Computed values

With PET-OMAD-S (machine-learned potential), we obtain for L12 Ni3Ge (Pm-3m) a compression modulus of 208 GPa.
Experiment gives YPO4 (I41/amd) a bulk modulus of 149 GPa (zircon, 300 K, synchrotron powder XRD). With PET-OMAD-S (machine-learned potential), we obtain for xenotime YPO4 a compression modulus of 143 GPa.